DFT results

[HSE06@PBE] NaPF6 in Fm-3m, +3% equibiaxial strain in (001): calculated minimum direct band gap = 9.616 eV
[HSE06] antiperovskite Ca3NSb, +1.6% [001] uniaxial strain: calculated minimum direct band gap = 1.066 eV
[LDA] Mg2Si in Fm-3m, -0.8% biaxial strain in the (001) plane (remark: doubtful: the gap is so narrow that the bands may be crossed or inverted): calculated minimum direct band gap = 2.044 eV [experiment: unstrained Mg2Si (Fm-3m): smallest direct gap 2.17 eV (roughly, at 77 K, by reflectivity)]
[r²SCAN] NaNCO in R3m, -1.5% equibiaxial strain in (0001): calculated minimum direct band gap = 5.202 eV
[GW (G₀W₀@PBE)] Li3Sb in Fm-3m: calculated minimum direct band gap = 3.258 eV [experiment: Li3Sb (Fm-3m): smallest direct gap 3.1 eV (film, optical)]
[LAK] A-type La2O3, -2.4% [0001] uniaxial strain: calculated minimum direct band gap = 4.438 eV [experiment: La2O3 (C-form, Ia-3): optical gap 5.6 eV (film, onset of strong absorption, UV absorption edge)]
[PBEsol] alpha-GeTe, -3% [1-100] uniaxial strain (remark: doubtful: the gap is so narrow that the bands may be crossed or inverted): calculated minimum direct band gap = 0.745 eV
[HSE06@PBE] Ga2InP3 in I-4m2: calculated minimum direct band gap = 2.008 eV
[GW (G₀W₀@PBE)] zinc-blende AlP, sheared by +0.75% between the [001] and [110] axes: calculated minimum direct band gap = 4.127 eV [experiment: unstrained AlP (F-43m): smallest direct gap 3.62 eV (experimental value from Madelung's handbook)]
[HSE06] InGaBAs3 in Imm2: calculated minimum direct band gap = 0.763 eV
[HSE06@PBE] thiogallate-type CdAl2Se4: calculated minimum direct band gap = 2.991 eV [experiment: band gap 3.07 eV (single crystal, 85 K, transmittance and reflectance)]
[GW (G₀W₀@PBE)] 3R-CuAlO2: calculated minimum direct band gap = 3.510 eV
[r²SCAN] GaAl2As3 in P3m1: calculated minimum direct band gap = 1.577 eV
[HSE06] GaAlSb2 in P-4m2, 6 GPa: calculated minimum direct band gap = 1.323 eV
[GLLB-SC] ZnSiN2 in P3m1, -1% equibiaxial strain in (10-10): calculated minimum direct band gap = 1.967 eV
[HSE06@PBE] BN in Fmm2: calculated minimum direct band gap = 5.948 eV [experiment: BN (hexagonal (h-BN), P63/mmc): smallest direct gap 6.4 eV (film, 300 K, photocurrent spectroscopy)]